| formula | space group | case | method | formation enthalpy [eV/atom] | observed |
|---|---|---|---|---|---|
| cubic Ca2MgH6 | Fm-3m | - | r²SCAN | -0.41 | - |
| Si2O3Cl2 | P321 | - | optB86b-vdW | -2.32 | - |
| tetragonal NaThPb4 | P4/mmm | - | r2SCAN+rVV10 | -0.30 | - |
| cubic VCo2Zn | Fm-3m | - | r²SCAN | -0.15 | - |
| rhombohedral ZnPoO3 | R3c | - | r2SCAN+D4 | -1.31 | - |
| monoclinic Li8(O2)(PO4)2 | C2/m | - | r²SCAN | -2.33 | - |
| monoclinic Hg2PCl2 | C2/m | - | r2SCAN+rVV10 | -0.63 | - |
| tetragonal EuRu2Ga2B | P4/mmm | - | r²SCAN | -0.59 | - |
| tetragonal SmCu2Si2 | I4/mmm | - | GGA-PBEsol | -0.66 | - |
| tetragonal LaPtGeSi2 | P4/nmm | - | GGA-PBEsol | -0.85 | - |
| tetragonal ZnBeSe2 | I-42d | - | r2SCAN+rVV10 | -0.88 | - |
| Y2MgSe4 spinel | - | - | r²SCAN | -1.99 | - |
| rhombohedral double perovskite Ba2BiTaO6 | - | - | r²SCAN | -2.77 | - |
| tetragonal Zr4Pt4Ga2SbTe | I-4 | no spin | r²SCAN | -1.03 | - |
| orthorhombic Ca3Pd | Pnma | - | r²SCAN | -0.42 | - |
| rhombohedral Ba3LaRhO6 | R-3c | - | r²SCAN | -2.69 | - |
| orthorhombic CuNiF4 | Cmmm | - | r²SCAN | -2.01 | - |
| V2B3 | Cmcm | - | r²SCAN | -0.85 | formation enthalpy -345.18 kJ/mol (298 K) |
| TlMgCl3 | Pnma | - | r2SCAN+rVV10 | -1.83 | - |
| YRhGe | Pnma | - | r²SCAN | -1.05 | - |
| orthorhombic Na2GeS3 | Cmc21 | - | r2SCAN+rVV10 | -0.97 | - |
| laurionite-type barium hydroxide iodide | - | - | r2SCAN+rVV10 | -2.10 | - |
| trigonal EuPb2Sb2 | P-3m1 | - | r2SCAN+rVV10 | -0.52 | - |
| tetragonal CaThSc2Si2 | P4/nmm | - | GGA-PBEsol | -0.58 | - |
| cubic Pt2BeAl | Fm-3m | - | r²SCAN | -0.83 | - |
| trigonal TiCuGe2 | P-3m1 | - | r²SCAN | -0.13 | - |
| orthorhombic LiLaGe | Pnma | - | r²SCAN | -0.78 | - |
| tetragonal Sc2Sb | P4/nmm | - | GGA-PBE | -0.79 | - |
| defect chalcopyrite CdAl2S4 | I-4 | - | HSE06+D3 | -1.11 | - |
| orthorhombic Mo3Ge4Si2 | Pmmn | - | r²SCAN | -0.23 | - |
| trigonal KYCu2P2 | P-3m1 | - | r²SCAN | -0.86 | - |
| cuprostibite (dicopper antimonide) | - | - | r²SCAN | 0.03 | formation enthalpy -12 kJ/mol (thermochemical compilation) |